DFT results

Calculations on S2O6I4Cl4 (P-1) with HSE06 hybrid DFT yield a calculated direct band gap of 2.87 eV.
Calculations on U3IrPt2Sn3 (P-6) with DFT (PBE) yield an average volume per atom of 22.0 Å^3/atom.
With r2SCAN meta-GGA, we obtain for LiIrIn2 (Cmcm) an E_form of -0.26 eV/atom.
With r²SCAN+U, we obtain for FeVMoO7 (Pmn2_1) an average volume per atom of 17.9 Å^3/atom. In the lab, FeVMoO7 (P-1) shows a volume of 14.30 Å³/atom (153 K, diffraction).
With r²SCAN+rVV10, we obtain for Tl3PaSe4 (P2/c) a shear modulus of 7 GPa and a Young's modulus of 21 GPa.
With r2SCAN meta-GGA, we obtain for Hf3Ta2CP3 (P6_3/mcm) a calculated bandgap of 0.00 eV.
With r2SCAN meta-GGA, we obtain for SrIrGa (Imma) a density ρ of 9.79 g cm⁻³, a cohesive energy of the solid of 4.36 eV/atom and a N(EF) of 0.50 per eV per atom.
With r²SCAN+rVV10, we obtain for RbAs (P2_12_12_1) an E_form of -0.58 eV/atom.
With DFT (PBE), we obtain for YRuGe (P4/nmm) an average volume per atom of 20.1 Å^3/atom.
With r2SCAN meta-GGA, we obtain for La2B3C5 (Amm2) a density ρ of 5.39 g cm⁻³, a formation energy with respect to competing phases of 99 meV/atom, a cohesive energy of the solid of 6.79 eV/atom and a N(EF) of 0.24 per eV per atom.
With r2SCAN meta-GGA, we obtain for U2NiC2 (I4/mmm) a total magnetic moment per atom of 0.00 Bohr magnetons per atom.
With DFT (PBE), we obtain for FeCr(BO3)2 (R-3) an E_form of -1.98 eV/atom.
With HSE06 hybrid DFT, we obtain for cesium silver antimony bromide double perovskite a calculated bandgap of 1.48 eV. When Cs2AgSbBr6 (Fm-3m) is measured, the band gap is 1.64 eV (double perovskite, indirect).
Calculations on WFeSi (Cmcm) (no spin) with r2SCAN meta-GGA yield a shear modulus of 152 GPa and a Young's modulus of 392 GPa.
With HSEsol, we obtain for Cs2MgTeS (Ima2) an average volume per atom of 38.2 Å^3/atom.
Calculations on AlZr3O3N3 (R-3) with r2SCAN meta-GGA yield a density ρ of 5.42 g cm⁻³, a formation energy with respect to competing phases of 88 meV/atom and a cohesive energy of the solid of 6.92 eV/atom.